{"compound": "1T-SiTe2", "system": "antimony-on-tellurium substitution, on 1 of 36 sublattice sites", "method": "r2SCAN+D3(BJ)", "a-axis lattice constant [Å]": 3.772, "unit-cell parameter c [Å]": 6.743, "mean dopant–neighbour distance over the 3 closest atoms [Å]": 2.711, "relative change in mean atomic volume [%]": -0.372}
{"compound": "Ta4SrO11", "space_group": "P6_322, #182", "system": "iridium-on-tantalum substitution (site 2 of 2), on 1 of 8 sublattice sites", "method": "DFT-r2SCAN", "a-axis lattice constant [Å]": 6.281, "unit-cell parameter c [Å]": 12.29, "mean dopant–neighbour distance over the 6 closest atoms [Å]": 1.970, "relative change in mean atomic volume [%]": -0.910}
{"compound": "Ca5As4P4", "space_group": "C2/m, #12", "system": "bismuth-on-arsenic substitution, on 1 of 8 sublattice sites", "method": "DFT-r2SCAN", "a-axis lattice constant [Å]": 7.095, "cell parameter along the b axis [Å]": 12.32, "unit-cell parameter c [Å]": 7.690, "average distance from the dopant site to its nearest neighbor [Å]": 2.587, "relative change in mean atomic volume [%]": 2.657}
{"compound": "ReGaSi", "space_group": "P4/nmm", "experiment": "a = 3.194, c = 8.054 Å (primitive tetragonal, ordered MoSi2-related, single crystal, 300 K, single-crystal X-ray diffraction)", "method": "DFT-r2SCAN", "a-axis lattice constant [Å]": 3.189, "unit-cell parameter c [Å]": 8.025}
{"compound": "SnZn14Pt20Mg5", "space_group": "I4/m, #87", "method": "DFT-r2SCAN", "a-axis lattice constant [Å]": 9.091, "unit-cell parameter c [Å]": 14.16}
{"compound": "GaNiPdMn", "space_group": "I-4m2, #119", "system": "silicon-on-gallium substitution, 20% Si-doped", "method": "DFT-r2SCAN", "a-axis lattice constant [Å]": 3.917, "unit-cell parameter c [Å]": 6.890, "mean dopant–neighbour distance over the 12 closest atoms [Å]": 2.629, "relative change in mean atomic volume [%]": -0.857}
{"compound": "Al2NiRh3", "space_group": "P4/mmm, #123", "method": "DFT-r2SCAN", "a-axis lattice constant [Å]": 2.970, "unit-cell parameter c [Å]": 8.842, "crystal density [g/cm^3]": 8.971, "average nearest-neighbour interatomic distance [Å]": 2.554, "mean interatomic distance between nickel and its 14 nearest neighbouring atoms [Å]": 2.727}
{"compound": "GaBAs2", "space_group": "P3m1", "system": "Si substituting for As (site 3 of 6), 1 in 24", "method": "DFT-r2SCAN", "a-axis lattice constant [Å]": 3.680, "unit-cell parameter c [Å]": 18.42, "mean dopant–neighbour distance over the 4 closest atoms [Å]": 2.126, "relative change in mean atomic volume [%]": -0.586}
{"compound": "Ta2S", "system": "Cl substituting for S in a sheet, 1 in 8", "method": "DFT-r2SCAN", "a-axis lattice constant [Å]": 3.305, "thickness between the outermost atoms [Å]": 8.026, "mean dopant–neighbour distance over the 5 closest atoms [Å]": 3.070, "relative change in area per atom [%]": -0.709}
{"compound": "AlIn3Sc3N7", "space_group": "R3m, #160", "method": "DFT-r2SCAN", "a-axis lattice constant [Å]": 3.197, "unit-cell parameter c [Å]": 54.46}
{"compound": "CoFe7", "space_group": "P4/mmm, #123", "method": "DFT-PBEsol", "a-axis lattice constant [Å]": 3.952, "unit-cell parameter c [Å]": 5.600, "crystal density [g/cm^3]": 8.541, "average nearest-neighbour interatomic distance [Å]": 2.421, "mean interatomic distance between cobalt and its 8 nearest neighbouring atoms [Å]": 2.420}
{"compound": "HgCd5O6", "space_group": "C2/m, #12", "system": "gallium-on-cadmium substitution (site 2 of 3), on 1 of 15 sublattice sites", "method": "DFT-r2SCAN", "a-axis lattice constant [Å]": 5.807, "cell parameter along the b axis [Å]": 10.01, "unit-cell parameter c [Å]": 5.777, "mean dopant–neighbour distance over the 6 closest atoms [Å]": 2.071, "relative change in mean atomic volume [%]": -0.848}